1. BaSO$_{4}$ (Pnma): DFT (r2SCAN) crystallographic density D$_{x}$ 4.45 g/cm3, energy above the convex hull of competing phases -156 meV atom⁻¹, atomization energy per atom 5.15 eV/atom; vs expt.: density = 4.5 g/cm³ (barite, pure), cohesive energy = 2929 kJ/mol (298 K, standard enthalpy of atomisation)
2. Hf$_{10}$Ga$_{3}$Sn$_{2}$C$_{6}$ (P-6m2): DFT (r2SCAN) enthalpy of formation -0.85 eV/atom
3. Cs$_{2}$W$_{2}$O$_{7}$ (Cmce), (001) face: r²SCAN+U+rVV10 valence band maximum below the vacuum level 6.48 eV
4. Ba$_{3}$Cu$_{2}$Sc$_{2}$O$_{5}$Se$_{2}$ (I4/mmm): DFT (r2SCAN) enthalpy of formation -2.62 eV/atom
5. Ni6GeP2 (P-62c): DFT (LDA) crystallographic density D$_{x}$ 8.36 g/cm3, energy above the convex hull of competing phases 10 meV atom⁻¹, DOS(E$_{F}$) 0.51 per eV per atom
6. tetragonal beta-Bi$_{2}$O$_{3}$: HSEsol calculated minimum direct band gap 2.64 eV, crystallographic density D$_{x}$ 9.30 g/cm3, energy above the convex hull of competing phases 7 meV atom⁻¹; vs expt.: band gap = 2.58 eV (β, tetragonal), density = 9.17 g/cm³ (β, metastable phase)
7. RhCdSn (Fddd): DFT (r2SCAN) enthalpy of formation -0.33 eV/atom
8. Hf$_{4}$In$_{2}$C$_{3}$ (P-3m1): DFT (r2SCAN) magnetization M 0.00 μ_B/atom
9. Eu$_{4}$ZrN$_{4}$ (C2/m), (20-3) face: DFT (r2SCAN) surface energy 0.75 J/m^2
10. HfW$_{3}$Cl$_{10}$ (C2/m), gap: G0W0, wavelength: 589, thickness: 500: G0W0 from r²SCAN (with r²SCAN's spin-orbit coupling added) calculated SOC-corrected band gap 4.72 eV, calculated direct–fundamental bandgap difference ΔE$_{g}$ with spin-orbit coupling (SOC) 0.02 eV
11. Gd$_{2}$O$_{3}$ (Cmce): hybrid DFT (HSE06) calculated bandgap 5.48 eV; vs expt.: Gd2O3 (Ia-3): band gap = 5.4 eV (at an unstated temperature)
12. theta-TaN (P-6m2), no spin: DFT (r2SCAN) crystallographic density D$_{x}$ 15.03 g/cm3, atomization energy per atom 7.71 eV/atom, DOS(E$_{F}$) 0.027 per eV per atom; vs expt.: TaN (hexagonal, P-62m): density = 14.1 g/cm³ (directly measured, not X-ray density), cohesive energy = 7.8 eV per atom (atomization enthalpy at 298 K, thermochemical cycle)